* C1 Cr3 Ge1 (Cmcm, no. 63): r2SCAN average volume per atom 11.8 Å³/atom
* Bi2 Sr1 (P2_1/m, no. 11): r2SCAN+rVV10 average volume per atom 33.8 Å³/atom
* Cu2 O2 Sr1 (I4_1/amd, no. 141), non-spin-polarized: r2SCAN average volume per atom 14.6 Å³/atom
* Cu2CdSiS4 (Pmn21): r2SCAN average volume per atom 19.1 Å³/atom [experiment: volume = 19.24 Å³/atom (diffraction)]
* Co2 In1 Y6 (Immm, no. 71): r2SCAN average volume per atom 25.8 Å³/atom
* Fe2 P2 Rb1 (I4/mmm, no. 139): r2SCAN average volume per atom 20.8 Å³/atom
* B2 F3 Gd3 O6 (C2/c, no. 15): r2SCAN average volume per atom 11.6 Å³/atom
* garnet-type Ca3Zn3Te2O12: HSE06 average volume per atom 12.5 Å³/atom [experiment: volume = 12.60 Å³/atom (diffraction)]
* Cd8 Cu1 Hg3 Te12 (P1, no. 1): r2SCAN+rVV10 average volume per atom 33.6 Å³/atom
* C2 Nb2 V1 (C2/c, no. 15): r2SCAN average volume per atom 12.3 Å³/atom
* Ca1 Fe1 La1 Mo1 O6 (Pc, no. 7): r2SCAN+U average volume per atom 12.2 Å³/atom
* Co4 Ga1 Ge3 (R3, no. 146): PBEsol average volume per atom 11.9 Å³/atom
* Ag16Sn7OsSe16S8 (Pm): r2SCAN+rVV10 average volume per atom 25.7 Å³/atom
* B20 iron monosilicide: r2SCAN+rVV10 average volume per atom 10.9 Å³/atom
* stannite copper cadmium germanium selenide, non-spin-polarized: r2SCAN+rVV10 average volume per atom 22.8 Å³/atom
* CaTaO4 (P-1): r2SCAN+rVV10 average volume per atom 13.9 Å³/atom
* Cr2 O6 Ta1 (P4_2/mnm, no. 136): r2SCAN average volume per atom 10.3 Å³/atom
* Ca2 H1 Pd10 (Cmm2, no. 35): r2SCAN average volume per atom 16.9 Å³/atom
* Ge1 Li2 Te4 Zn1 (I-4, no. 82): HSE06+D3 average volume per atom 27.8 Å³/atom
* Mg8Ga16Te16Se15S (P1): HSEsol average volume per atom 28.0 Å³/atom
* Na3Sr3GaSb4 (P63mc): HSE06 average volume per atom 32.8 Å³/atom
* Al8 Be1 Cu8 S32 Zn15 (I-4, no. 82): B3LYP average volume per atom 19.9 Å³/atom
* Ba1 Ho2 O4 (Pnma, no. 62): r2SCAN+rVV10 average volume per atom 15.2 Å³/atom
* Y2Mo4O15 (P21/c): r2SCAN+U average volume per atom 15.9 Å³/atom [experiment: volume = 15.79 Å³/atom (293 K, diffraction)]